Calculated properties

r2SCAN+D3(BJ)-ATM predicts that GeSi2N4 (Pm, no. 6) (remark: doubtful: it includes the strain energy of another functional's geometry) has a formation energy of -0.94 eV per atom.
PET-OMat-S (machine-learned potential) predicts that HfCoNiSi2 (I-4m2, no. 119) has a formation energy of -0.74 eV per atom.
DFT-PBE gives Sc2TaNbO8 (I-4, no. 82) a formation energy of -3.08 eV per atom.
DFT-PBEsol predicts that BiSbV2O8 (P422, no. 89) has a formation energy of -1.95 eV per atom.
MACE-MPA-0 (machine-learned potential) predicts that Ta2O5 (Pbam) has a formation energy of -2.96 eV per atom. When Ta2O5 (phase not stated) is measured, the formation enthalpy is -2062 kJ/mol.
r2SCAN+D3(BJ) predicts that Sn2ZnO3 (P2_1/m, no. 11) has a formation energy of -1.33 eV per atom.
DFT-r2SCAN predicts that NiIn2 (I4/mcm, no. 140) (remark: doubtful: it includes the strain energy of another functional's geometry) has a formation energy of -0.14 eV per atom.
MACE-MPA-0 (machine-learned potential) gives CsI3 (Pnma, no. 62) a formation energy of -1.03 eV per atom. As measured, it has a formation enthalpy of -361 kJ/mol (orthorhombic).
MS2 predicts that HfZr3N4 (Pm-3m, no. 221) has a formation energy of -1.87 eV per atom.
DFT-PBEsol gives MgLu2Ga (Fm-3m, no. 225) a formation energy of -0.30 eV per atom.
DFT-PBEsol gives AgW3 (Fm-3m, no. 225) a formation energy of 0.67 eV per atom.
DFT-PBE gives Sc2YAlSi4O14 (C2) a formation energy of -3.06 eV per atom.
MACE-MPA-0 (machine-learned potential) predicts that A15 Nb3Pb has a formation energy of 0.08 eV per atom. Experimentally, it has a formation enthalpy of -41.6 kJ/mol (high-temperature direct synthesis calorimetry).
DFT (LDA) gives Ti2ZrNbO8 (C222) (remark: doubtful) a formation energy of -3.44 eV per atom.
SevenNet-0+D3(BJ) (machine-learned potential) gives Mo2S2SeTe (Pm) a formation energy of -0.77 eV per atom.
DFT-PBE gives TiNiSi (P4/nmm, no. 129) a formation energy of -0.77 eV per atom.
DFT-PBEsol predicts that HfZnO3 (R32, no. 155) has a formation energy of -2.69 eV per atom.
MACE-MPA-0 (machine-learned potential) gives Mg2Co (P6_222, no. 180) a formation energy of 0.03 eV per atom.
r2SCAN+rVV10 predicts that Ba10InAl10Bi (Pmm2, no. 25) has a formation energy of -0.45 eV per atom.
MACE-MPA-0 (machine-learned potential) predicts that Li10PNCl4 (Pm, no. 6) has a formation energy of -1.18 eV per atom.
PET-MAD-S 1.6 (machine-learned potential) gives Sn4Cu3Au (P-3m1, no. 164) a formation energy of -0.02 eV per atom.
PET-MAD-S 1.6 (machine-learned potential) gives Zr3Te2S (R32, no. 155) a formation energy of -1.23 eV per atom.
DFT-r2SCAN gives CdZn2S2Se (I-4m2, no. 119) a formation energy of -0.86 eV per atom.
DFT-PBEsol predicts that ScAlO3 (C2/m) has a formation energy of -3.34 eV per atom.